Computed values

Crystal	Symmetry	Case	Functional	Remark	Result	observed
Zr₂InZn₆	P6/mmm, #191	-	GGA-PBEsol	without LO-TO splitting	highest-frequency Γ mode without LO–TO splitting 229 1/cm	-
MgCdInBi	Pmmm	-1.6% uniaxial strain along [001]	r²SCAN	-	lowest ω_opt(Γ) (< 0 if imaginary) -36.91 1/cm	-
LuSc₂AlN₄	R3m, #160	-	GGA-PBEsol	-	atomic volume 10.9 A^3/atom	-
Cu₃AsSe₄	P-43m, #215	-	HSE12s	-	computed band-gap energy 0.00 eV	Cu3AsSe4 (I-42m): band gap 0.88 eV (298 K)
Ti₃S₃SeTe₂	P31m, #157	-	r2SCAN+D3(BJ)	-	atomic volume 22.4 A^3/atom	-
Y₆WO₁₂	R-3, #148	(11-20)-plane biaxial strain: -3%	HSE	-	computed Eg (direct) 4.516 eV	-
Ni6InSn5	R32	-	BEEF-vdW	doubtful	excess enthalpy over a mechanical mixture of P63/mmc NiSn and P63/mmc NiIn -5.046 meV/atom	-
SrPdH4	Immm	+1.5% shear strain between [001] and [100]	PET-OMAD-S (machine-learned potential)	without LO-TO splitting	highest-frequency Γ mode without LO–TO splitting 1920 1/cm	-
K3NbSeTe3	R3m	-	r²SCAN	-	computed band-gap energy 1.32 eV	-
MgSe	R3m	-0.8% uniaxial strain along [1-100]	r²SCAN	-	atomic volume 26.1 A^3/atom	-
Hf4N3O	Cmmm	-	GGA-PBEsol	-	atomic volume 11.5 A^3/atom	-
HfVCN	P-6m2, #187	-	mBEEF	doubtful: it includes the strain energy of another functional's geometry	formation energy from the elements -0.96 eV atom⁻¹	-
LaRh2B2O	I4/mmm	-	GGA-PBEsol	-	bulk modulus B 207 GPa	-
NaAcPH	P4/nmm	-	SevenNet-0 (machine-learned potential)	-	elastic modulus C44 22.72 GPa; ν (Hill average) 0.319; longitudinal wave velocity of the polycrystalline aggregate 3.925 km/s; polycrystalline shear wave velocity 2.025 km/s; Debye temperature ΘD from the average sound velocity 244.3 K	-
GeSi₅C₂	Pmm2, #25	-	SCAN+rVV10	-	atomic volume 14.8 A^3/atom	-
Mg4TeS3	Cm	-	SCAN+rVV10	-	excess enthalpy over a mechanical mixture of P63mc MgTe and P63mc MgS 50.97 meV/atom	-
KNa2P	Pmmn	-0.75% biaxial strain in the (001) plane	GGA-PBEsol	without LO-TO splitting	highest-frequency Γ mode without LO–TO splitting 233 1/cm	-
Pt₉MgAl₂	P-3m1, #164	-	SCAN+rVV10	-	D(E) averaged from about 0.4 eV below to about 0.4 eV above EF 0.530 states/eV per atom	-
AuCuHgSnS₄	I-4, #82	-	HSE	-	computed band-gap energy 0.42 eV	-
Ge₄As₇N	R3, #146	-	HSE	-	atomic volume 19.0 A^3/atom	-
Pb₅SnS₂Te₄	Pm, #6	-	PET-OMAD-S (machine-learned potential)	-	atomic volume 30.3 A^3/atom	-
EuMg2Ag	Cmcm	-	GGA-PBEsol	-	formation energy from the elements -0.24 eV atom⁻¹	-
Hf₂VS₂Se₃Te	Cm, #8	-	optPBE-vdW	-	D(E) averaged from about 0.4 eV below to about 0.4 eV above EF 0.411 states/eV per atom; spin polarisation of the electronic states near the Fermi level 42.74 %; largest local magnetic moment (spin contribution) 1.181 Bohr magnetons; excess enthalpy over a mechanical mixture of Cm Hf₃S₂Se₃Te and Cm V₃S₂Se₃Te 39.61 meV/atom	-
W₄S₆TeSe	Cm, #8	-	RPA@r2SCAN	-	formation energy from the elements -0.80 eV atom⁻¹	-
Ag2TiCrS4	P2/m	-	mBEEF	-	magnetization M 0.50 μB/atom	-
rhombohedral Sb	R-3m	-0.5% biaxial strain in the (11-20) plane	r²SCAN	doubtful: the k-mesh, or the interpolation on it, may be too coarse	D(E) averaged from about 0.2 eV below to about 0.2 eV above EF 0.052 states/eV per atom	-
ZrS₃ (zirconium trisulfide)	P2₁/m, #11	+2.25% uniaxial deformation along [100]	r2SCAN+D3(BJ)	-	elastic strain energy 3.067 meV/atom; uniaxial stress (+ tensile, − compressive) 2.123 GPa	-
Ga5P2As2Sb	R3m	-	SCAN+rVV10	-	atomic volume 22.7 A^3/atom	-
cubic pyrochlore calcium pyrotantalate	-	-	r²SCAN	-	lowest ω_opt(Γ) (< 0 if imaginary) 52.66 1/cm; average high-frequency dielectric constant 4.481; n_avg (long-wavelength limit, mean over directions) 2.117; Δn (ne − no) 0.000	-
orthorhombic tridymite (silica)	C222₁, #20	(100)-plane biaxial strain: +1%	r²SCAN	-	atomic volume 15.3 A^3/atom	unstrained SiO2 (C2221): volume 15.08 Å³/atom (diffraction)
CsMg₄As₃	P4/mmm, #123	-	PBEsol+D3(BJ)	-	elastic modulus C13 15.16 GPa; elastic modulus C33 45.36 GPa; elastic modulus C44 18.53 GPa; ν (Hill average) 0.205; longitudinal wave velocity of the polycrystalline aggregate 4.169 km/s; polycrystalline shear wave velocity 2.540 km/s	-
wurtzite zinc sulfide	-	(10-10)-plane biaxial strain: -1%	GGA-PBEsol	-	lowest ω_opt(Γ) (< 0 if imaginary) 67.07 1/cm; average lattice thermal conductivity at 300 K 41.05 W/m-K; 300 K lattice thermal conductivity (LTC) transverse to the c axis 40.91 W/m-K; phonon thermal conductivity along the c-axis at 300 K 41.33 W/m-K; direction-averaged lattice contribution to the thermal conductivity at 300 K with every element isotopically pure 46.89 W/m-K	ZnS (cubic, F-43m): thermal conductivity 27 W/(m K) (single crystal, undoped); unstrained ZnS (phase not stated): thermal conductivity 27 W/(m K) (grade ZnS(m)); unstrained ZnS (wurtzite, P63mc): thermal conductivity 27 W/(m K) (in the basal plane)